Sb16Te3 (R-3m): calculated and measured properties

Lattice constant a
- calculated, PBE+D3(BJ): 4.318 Å
- expt.: 4.282 Å (powder, 90 K, diffraction)

Lattice constant c
- calculated, PBE+D3(BJ): 106.6 Å
- expt.: 108.702 Å (powder, 90 K, diffraction)